According to GGA-PBEsol, inverse Heusler CoGeMn2 (remark: doubtful) has an a-axis lattice constant of 5.648 Å, a crystal density of 8.903 g/cm³, a mean distance to the closest neighbouring atom of 2.445 Å, a minimum first-shell coordination distance d_min of Mn of 2.445 Å and a maximum first-shell Mn–neighbour separation r_max of 2.445 Å. When it is measured, a = 5.8 Å (polycrystal, powder XRD).
According to GGA-PBEsol, Hg2PbSeTe2 (Cm, No. 8) has a volume of 34.8 Å³/atom.
According to MACE-MPA-0+D3(BJ) (machine-learned potential), AuLaO2 (P2/c, No. 13) has a volume of 18.0 Å³/atom.
According to rVV10, CH4N2Te (Pnma, No. 62) has a conduction-band effective mass of 1.08 m_e.
According to HSE06, Al6FeZn2 (P-62m, No. 189) (remark: doubtful: it includes the strain energy of another functional's geometry) has a ΔEf of 0.05 eV/atom.
According to HSE06, BaNiO6SrV (F-43m, No. 216) (remark: doubtful: it includes the strain energy of another functional's geometry) has a ΔEf of -2.31 eV/atom.
According to r²SCAN, RuAuF6 (P-31c) has a volume of 14.5 Å³/atom.
At the r²SCAN level, BeCd5S6 (P3m1, No. 156) shows a conduction-band effective mass of 0.19 m_e.
At the r²SCAN level, La4SbSnTe2 (P2/m, No. 10) (same cell size and shape as La4SnAsTe2) shows a θD from the mean sound velocity of 230.3 K.
According to HSE06, Cl7IMo2O2 (P1, No. 1) has a calculated VBM–CBM gap of 1.25 eV.
At the PET-OMat-S (machine-learned potential) level, Ni4InGa5 (Cm) shows a lowest optical-branch frequency at the BZ center (negative for an imaginary mode) of 75.37 cm^-1.
At the r²SCAN level, Mg2SSe4Zn3 (R3m, No. 160) shows a volume of 23.4 Å³/atom.
At the GGA-PBEsol level, AgGaS4Zn2 (Ama2, No. 40) shows a ΔEf of -0.62 eV/atom.
According to r²SCAN, B20 MnSi (pressure: 5 GPa) has an average DOS within approximately ±0.2 eV of the Fermi level of 0.313 states/eV per atom, a spin polarisation in the vicinity of the Fermi level of -27.79 % and a maximum site-projected spin moment of 2.205 Bohr magnetons. Measurements on MnSi (B20, P213) at ambient pressure find an ordered moment of 0.4 μB (for Mn, approximate, low-temperature helical phase).
At the DD-r²SCANH level, BCsF2H2 (P1, No. 1) shows a calculated VBM–CBM gap of 9.78 eV.
At the r²SCAN level, Zr2NiAsP (P63/mmc) shows an average DOS within approximately ±0.2 eV of the Fermi level of 0.189 states/eV per atom.